Simulation summary

Formula; Space group; Case; Functional; Incompressibility [GPa]; experimental value
GaB5P6; P31m; -; DFT (PBE); 142; -
platinum silicide (PtSi); Pm-3m; -; DFT (PBE); 182; -
CsBaI3; Pm-3m; -; DFT (PBE); 11; -
Fe3Ge; Pm-3m; -; CHGNet 0.3.0 (machine-learned potential); 105; -
CN3Nb2V2; Cmmm; -; PET-MAD-S 1.6 (machine-learned potential); 281; -
ScTe2Tl; R-3m; -; DFT (PBE); 33; -
TiSnSi2O8; Pmmm; -; SevenNet-0 (machine-learned potential); 224; -
CaMg2Sb2; P-3m1; -; RPBE; 38; -
AlAs3BGa; P3m1; -; r2SCAN meta-GGA; 85; -
ordered Cs0.5Rb0.5Au; P4/mmm; -; DFT (PBE); 11; -
Al2As3In; I-4m2; -; DFT-LDA; 71; -
CsPbBr3; Pm-3m; on the lattice of CsPbI3; MACE-MPA-0 (machine-learned potential); 6; CsPbBr3 (orthorhombic perovskite, Pnma): bulk modulus = 17.5 GPa (300 K, high-pressure synchrotron powder XRD)